First-principles data

PtNa$_{2}$H$_{6}$ (Fm$\bar{3}$m) by DFT (r2SCAN) => theoretical density 4.28 g/cm³, decomposition energy ΔE$_{d}$ (compound minus competing phases) -87 meV atom⁻¹, E$_{coh}$ per atom 2.86 eV per atom
Cs$_{2}$SiI$_{4}$ (Fmm2) by r2SCAN+rVV10 => mean atomic volume 45 Å³/atom
Sr3OI3Cl (P-1) by r2SCAN+rVV10 => theoretical density 4.56 g/cm³, decomposition energy ΔE$_{d}$ (compound minus competing phases) 34 meV atom⁻¹, E$_{coh}$ per atom 4.21 eV per atom
K$_{3}$BAs$_{2}$ (C2/c) by r2SCAN+rVV10 => mean atomic volume 30 Å³/atom
AuTlTe$_{2}$ (P4/mbm) by r2SCAN+rVV10 => magnetic moment 0.0 μB/atom
MoIn$_{2}$Ba$_{3}$O$_{9}$ (P$\bar{3}$m1) by hybrid DFT (HSE06) => calculated bandgap 3.0 eV
InCaSeBr$_{3}$ (P3m1) by r2SCAN+rVV10 => average electron effective mass 0.29 mₑ
SnGeO$_{3}$ (R$\bar{3}$) by r2SCAN, with polar phonons by Feynman's polaron => m$_{p}$* (large electron polaron) 1.425 mₑ, Fröhlich polaron mass for holes 0.757 mₑ
Nb$_{6}$PbSe$_{8}$ (P$\bar{3}$) by r2SCAN+rVV10 => magnetic moment 0.0 μB/atom
IrLaGe$_{2}$ (Cmcm) by DFT (r2SCAN) => intraband plasma energy at the r2SCAN level 4.61 eV, line resistivity at 8 nm linewidth and 300 K (square cross-section, r2SCAN) 31.0 μΩ·cm, ρ$_{ph}$(77 K) from Ziman's formula with r2SCAN 6.28 μΩ·cm, phonon-limited (1/ρ)(dρ/dT) at T = 300 K from r2SCAN 0.35 % per K, Drude mean free time of electrons at 300 K from the r2SCAN functional 7.0 fs, resistivity anisotropy ρ$_{max}$/ρ$_{min}$ 5.46
Al$_{2}$ScB$_{6}$ (P6/mmm) by DFT (PBEsol) => formation energy per atom -0.4 eV per atom
SrCd2 (P63/mmc) by DFT (r2SCAN) => mean atomic volume 27 Å³/atom [observed: SrCd2 (Imma): volume = 28.46 Å³/atom (diffraction)]
Ni2Ga2Ge (P-3m1) by DFT (PBEsol) => intrinsic resistivity at 300 K 11 μΩ·cm
Zn$_{3}$HgO$_{4}$ (C2) by r2SCAN+rVV10 => formation energy per atom -1.3 eV per atom
NaKCl$_{2}$ (I4$_{1}$/amd) by r2SCAN, of the electrons alone, at long wavelengths => Δn 0.006, refraction index 1.531
LaSr$_{3}$SbTe$_{3}$ (P4/mmm) by r2SCAN+rVV10 => formation energy per atom -1.9 eV per atom
Y$_{5}$CaP$_{4}$ (P$\bar{3}$m1) by DFT (PBEsol) => magnetic moment 0.0 μB/atom
InBr$_{3}$ (indium tribromide) (C2/m) by vdW-DF-cx => formation energy per atom -0.8 eV per atom [observed: formation enthalpy = -97.2 kcal/mol (298 K)]
RhGaO$_{3}$ (R3c), temperature: 300 by DFT (r2SCAN) => lattice thermal conductivity along the most conductive direction at 300 K (BTE, r2SCAN) 25.12 W m-1 K-1, Tr(κ$_{L}$)/3 of the isotopically pure material at 300 K (BTE, r2SCAN functional) 24.05 W m-1 K-1, relative weight of four-phonon processes in the scattering of heat-conducting phonons at 300 K (r2SCAN Boltzmann transport) 4 %, cutoff MFP giving half of the total lattice thermal conductivity at 300 K by the BTE with the r2SCAN meta-GGA 106.3 nm
K4AgCl5 (I4) by hybrid DFT (HSE06) => calculated lowest direct bandgap 4.79 eV
Hg$_{3}$AgTe$_{3}$I (Cm) by DFT (r2SCAN) => magnetic moment 0.0 μB/atom
Al$_{2}$CuSe$_{3}$Br$_{2}$ (P$\bar{3}$m1) by r2SCAN+D4 => formation energy per atom -0.9 eV per atom
K$_{4}$TeSe$_{2}$ (R$\bar{3}$m), element: K by PBEsol, harmonic => lowest q = 0 optical phonon frequency ω calculated with PBEsol (imaginary frequencies given as negative) 44 cm-1, ω$_{max}$(Γ) (PBEsol, no NAC) 146 cm-1, lowest phonon frequency at cell-doubling q-points (PBEsol, negative if imaginary) 25 cm-1, most negative phonon frequency (PBEsol, 0 if no imaginary modes) 0 cm-1, highest phonon frequency calculated with PBEsol 170 cm-1, average phonon frequency (PBEsol) 99 cm-1
Hg2TaOF5 (P1) by G0W0 from r2SCAN => calculated difference between the direct and fundamental G0W0 band gaps without excitonic effects 0.15 eV